Simulation summary

- TaZrSe2Te2 [P2/m]: DFT-PBEsol lattice constant a 6.338 Å, lattice constant b 3.609 Å, lattice constant c 6.566 Å
- BeLiAs [P4/nmm]: DFT-PBE lattice constant a 3.755 Å, lattice constant c 6.214 Å; vs measured: a = 3.749, c = 6.219 Å (diffraction)